Computed values

intermetallic CrCo2 (Cmcm), ε_biax = +1% in the (001) plane by r²SCAN+rVV10 → volume per atom 10.4 Å^3/atom
intermetallic Mn2Fe3Pt3 (R3m) by PBEsol+DMFT → highest long-lived on-site d-electron moment in the paramagnetic (PM) phase 3.421 μ_B, maximum instantaneous local moment of a d shell 3.615 μ_B
Ca3SiO (Imma), uniaxially strained by -1% along [100] by MS-B86bl → theoretical band gap 0.48 eV [lab value: unstrained Ca3SiO (Imma): band gap 0.87 eV (powder, diffuse reflectance)]
intermetallic YPt2Ni (P4/mmm) by MS2 → average DOS within approximately ±0.2 eV of the Fermi level 0.572 states/eV per atom, Fermi velocity averaged over the Fermi surface 3.592 10⁵ m/s, spin polarisation of the electronic states near the Fermi level -66.49 %, highest spin magnetic moment among all atomic sites 0.529 μ_B
BaYb2NiO5 (Immm) by HSE (remark: 4f levels left out) → theoretical band gap 3.34 eV
In3P2As (I4/mmm) by GGA-PBEsol → average DOS within approximately ±0.2 eV of the Fermi level 0.512 states/eV per atom
La2GeI2 (R-3m), at 8 GPa by rev-vdW-DF2 → volume per atom 31.0 Å^3/atom [lab value: La2GeI2 (R-3m) at ambient pressure: volume 37.51 Å³/atom (diffraction)]
Nb3VO8 (Pmmm), -0.8% uniaxial strain along [100] by r²SCAN → magnetization M 0.26 Bohr magnetons per atom